First-principles data

## ZnRhTe (F-43m), +2.4% biaxial strain in the (110) plane
PBEsol+DMFT results
calculated energy band gap: 0.00 eV

## CdSnMg$_2$Te$_4$ (I$\bar{4}$)
PBE0 results
calculated energy band gap: 2.02 eV

## SrCa$_2$Cr$_3$Ni$_3$P$_6$ (F222), under 6 GPa pressure
M06-SX results
calculated energy band gap: 0.00 eV

## ScP (P-6m2), -3% uniaxial strain along [11-20]
r2SCAN meta-GGA results
calculated energy band gap: 0.00 eV
measured: unstrained ScP (Fm-3m): band gap 1.1 eV (p to d gap)

## Sc$_2$CrNi$_9$ (P4/mmm)
vdW-DF2 results
calculated energy band gap: 0.00 eV

## SrRu$_2$O$_6$ (P$\bar{3}$1m)
LAK results
calculated energy band gap: 0.00 eV
measured: band gap 0.4 eV (single crystal, 10 K, Ru L3 RIXS)

## SrTe$_3$ (P$\bar{4}$2$_1$m), under 2 GPa pressure
HSE06 hybrid DFT results
calculated energy band gap: 1.15 eV

## rhombohedral BiCrTe2 (No. 166), 4.5 GPa
HSE06 hybrid DFT results
calculated energy band gap: 0.00 eV

## SnGeSeTe (Pm), (001) biaxial strain, ε$_∥$ = +3%, ε$_⊥$ = 0
HSE06 hybrid DFT results
calculated energy band gap: 1.16 eV

## Cu2TiTe3 (P21/m)
r2SCAN meta-GGA results
calculated energy band gap: 0.00 eV

## Ge2H6O2S (Cmcm), -2.25% uniaxial strain along [010], other dimensions held
r2SCAN+D3(BJ) results
calculated energy band gap: 3.37 eV

## Ce$_2$Ni$_4$InSi$_3$ (P$\bar{4}$m2)
LAK results
calculated energy band gap: 0.00 eV

## MgTi$_3$C (Pm$\bar{3}$m), using the MgZr$_3$C cell parameters
DFT (PBEsol) results
calculated energy band gap: 0.00 eV

## LaBiO3 (C2/m)
N12 results
calculated energy band gap: 2.34 eV

## W$_3$ZrS$_7$Te (P3m1), (0001) biaxial strain, ε$_∥$ = +1.6%, ε$_⊥$ = 0
HSE06+D3(BJ) results
calculated energy band gap: 0.00 eV

## Os$_2$Rh$_5$Cu (I4/mmm)
r2SCAN meta-GGA results
calculated energy band gap: 0.00 eV

## Li$_3$NbO$_4$ (I$\bar{4}$2m)
B1WC results
calculated energy band gap: 6.83 eV

## Cu$_2$In$_2$S$_3$Te (C2), under 1 GPa pressure
r2SCAN meta-GGA results
calculated energy band gap: 0.40 eV

## Ba$_2$Pb$_4$TiO$_8$ (I4/mmm)
DD-r2SCANH results
calculated energy band gap: 1.39 eV

## Ag$_4$In$_4$Se$_5$S$_3$ (P1), (001) biaxial strain, ε$_∥$ = +2%, ε$_⊥$ = 0
mBEEF results
calculated energy band gap: 0.81 eV

## PtTe2 (P21/c)
HSE06 hybrid DFT results
calculated energy band gap: 0.00 eV
measured: PtTe2 (layered 1T, P-3m1): band gap 0.5 eV (monolayer, scanning tunneling spectroscopy)

## Mg3WPd12 (P4/mmm)
HSE06 hybrid DFT results
calculated energy band gap: 0.00 eV

## V$_2$Pt$_2$Se$_5$Te$_3$ (P3m1), using the Ta$_2$Pt$_2$Se$_5$Te$_3$ cell parameters
optB88-vdW results
calculated energy band gap: 0.00 eV

## L12 TiAl$_3$ (Pm$\bar{3}$m), uniaxially strained by -3% along [110]
PBEsol+DMFT results
calculated energy band gap: 0.00 eV
measured: unstrained TiAl3 (phase not stated): band gap 0 eV (metallic, no gap)